Simulation summary

Crystal & Symmetry & Case & Theory & Volume [Å³ per atom] & expt. \\
\hline
tetragonal Ti₄Fe & I4/m, #87 & - & r2SCAN+rVV10 & 15.2 & - \\
tetragonal Pt₅Au & P4/mmm, #123 & +2.4% biaxial strain in the (001) plane & r2SCAN+SOC & 15.8 & - \\
orthorhombic HfTi₂N & Cmmm, #65 & - & DFT (r2SCAN) & 14.8 & - \\
8H-ZnS & P63mc & - & DFT (r2SCAN) & 19.6 & volume = 19.71 Å³/atom (8-layer polytype, diffraction) \\
In2Al3GaAs4Sb2 & Cm & - & DFT (LDA) & 25.9 & - \\
cubic BaSi₂ & - & -2% biaxial strain in the (111) plane & DFT (r2SCAN) & 24.7 & unstrained BaSi2 (P-3m1): volume = 25.20 Å³/atom (diffraction) \\
rhombohedral GaInS₂ & R3̄m, #166 & - & MACE-MPA-0 (machine-learned potential) & 21.7 & - \\
KNO₃-III & - & - & DFT (r2SCAN) & 14.9 & volume = 15.53 Å³/atom (298 K, diffraction) \\
tetragonal Mn₂B & I4/mcm, #140 & at 8 GPa & HSE12s & 8.0 & Mn2B (I4/mcm) at ambient pressure: volume = 9.29 Å³/atom (diffraction) \\
Hf3SeS4Te & P1 & - & PET-OMat-S+D3(BJ) (machine-learned potential) & 23.7 & - \\
tetragonal Cs₂TeCl₄I₂ & I4/mmm, #139 & - & PBEsol+D3 & 34.5 & - \\
trigonal W₂MoS₅Te & P3m1, #156 & - & r2SCAN+D3(BJ) & 19.0 & - \\